Crystal; Symmetry; System; Functional; Remark; Result; expt.
Fe2Co6NiSi3; I4/mmm; +1% uniaxial strain along [100]; MACE-MPA-0 (machine-learned potential); -; "total energy per atom referenced to zero strain 0.661 meV/atom; uniaxial stress (tension positive) 1.985 GPa"; -
Cr3MnSi4; R3, #146; +1.6% biaxial strain in the (0001) plane; PBEsol; -; "density of states N(E) averaged over approximately EF ± 0.2 eV 0.940 states/eV per atom; spin polarisation near the Fermi level 9.38 %; maximum local spin moment 0.879 μ_B"; -
ordered Mg0.5Zn0.5WO4; P2, #3; -; PBE; -; "smallest first-neighbour distance of zinc 2.046 Å; distance from zinc to the furthest atom in its first coordination sphere 2.258 Å"; -
KNa3GdPb6; P63/mmc, #194; -; PBE+U; -; ΔHf -0.21 eV/atom; -
Ru3AgS3; P63/m, #176; on the lattice of Mo3AgS3; LDA; -; density of states N(E) averaged over approximately EF ± 0.4 eV 0.708 states/eV per atom; -
ordered Si2.5Ge0.5N4; Cc, #9; -1% biaxial strain in the (001) plane; r2SCAN; -; average volume per atom 10.6 A^3/atom; -
MgHfO3; R3c, #161; -; PBE; -; "a-axis lattice constant 5.294 Å; lattice constant c 14.30 Å; density 7.195 g cm⁻³; mean nearest-neighbour (NN) spacing 2.044 Å"; -
SiPb; I-4m2; -; SCAN; -; average volume per atom 23.7 A^3/atom; -
ordered WSe1.75Te0.25; P3m1, #156; -1.5% biaxial strain in the (0001) plane; PBE+D3(BJ); -; average volume per atom 19.9 A^3/atom; -
ScTaO4; Pnc2, #30; +1.6% uniaxial strain along [001], other dimensions held; PBEsol; -; minimum optical phonon frequency ω_min at the Γ point (imaginary modes negative) 130.8 cm^-1; -
delafossite CuInO2; -; -; PET-OMat-S (machine-learned potential); -; average volume per atom 14.2 A^3/atom; volume 13.60 Å³/atom (diffraction)
pyrochlore In2Ge2O7; -; -; PBEsol; -; harmonic mean of the directional hole effective masses 1.813 m0; -
SnS; -; two-dimensional structure; LDA; -; IP 4.80 eV; -
Mn2InB2; Cmmm, #65; -; r2SCAN; -; calculated energy gap 0.00 eV; -
Hf4CN3; Pmmm, #47; +1.2% uniaxial strain along [001]; SevenNet-l3i5 (machine-learned potential); -; "total energy per atom referenced to zero strain 1.641 meV/atom; uniaxial stress (tension positive) 3.679 GPa"; -
WVC2; Pmm2, #25; -2.25% biaxial strain in the (100) plane, other dimensions held; vdW-DF-C09; -; "density of states N(E) averaged over approximately EF ± 0.2 eV 0.674 states/eV per atom; avg. Fermi velocity vF 3.277 10⁵ m/s; total energy per atom referenced to zero strain 24.97 meV/atom; average in-plane stress (tensile positive) -19.77 GPa"; -
Cs3K3CoO4; P63mc, #186; -; r2SCAN; -; magnetic moment 0.00 μB per atom; -
CsGeClI2; P4/mmm; -; rev-vdW-DF2; -; electron effective mass m* 0.08 m0; -
Hf8C3N3; C2/m, #12; +1% biaxial strain in the (001) plane; PBEsol; -; average volume per atom 13.6 A^3/atom; -
ordered In0.75Ga0.25As; R3m, #160; +0.8% biaxial strain in the (0001) plane; r2SCAN; -; "total energy per atom referenced to zero strain 1.329 meV/atom; average in-plane stress (tensile positive) 0.973 GPa"; -
Hf2CN; R-3m; -; CHGNet 0.3.0 (machine-learned potential); -; average volume per atom 12.1 A^3/atom; -
Sn3S5Se; -; two-dimensional structure; optB88-vdW; doubtful; electron affinity χ 5.45 eV; -
ordered Sb2Se1.5Te1.5; -; two-dimensional structure, +0.75% uniaxial strain along a shortest lattice vector; PBE; -; in-plane lateral strain -0.188 %; -
ordered MoS0.25Se1.75; P3m1, #156; +2% biaxial strain in the (0001) plane; PET-MAD-S 1.6+D3(BJ) (machine-learned potential); -; average volume per atom 21.0 A^3/atom; -
CdCl2; Pnnm, #58; -; r2SCAN; -; average volume per atom 24.9 A^3/atom; CdCl2 (R-3m): volume 24.94 Å³/atom (diffraction)
TlIn; R-3m, #166; -; PET-OMAD-S (machine-learned potential); -; ΔHf 0.02 eV/atom; -
HgZn2SeTe2; P3m1, #156; -1.2% biaxial strain in the (0001) plane; PET-OMat-S (machine-learned potential); without LO-TO splitting; ω_max(Γ) 202 cm^-1; -
MgNiZn; Imma, #74; at 6 GPa; PBEsol; -; average volume per atom 13.4 A^3/atom; -
PtPdGeSi; P21/m; -; optB88-vdW; -; density of states N(E) averaged over approximately EF ± 0.2 eV 0.291 states/eV per atom; -
ordered Si1.5Ge1.5N4; R3, #146; +3% uniaxial strain along [0001]; PBEsol; -; "total energy per atom referenced to zero strain 11.27 meV/atom; uniaxial stress (tension positive) 11.75 GPa"; -
ordered Sr0.5Ca0.5HfO3; I-42m, #121; on the lattice of SrCaTi2O6; r2SCAN; -; electron effective mass m* 0.86 m0; -
Sr2HfPbO6; Fm-3m, #225; at 3 GPa; PBEsol; -; calculated energy gap 2.81 eV; -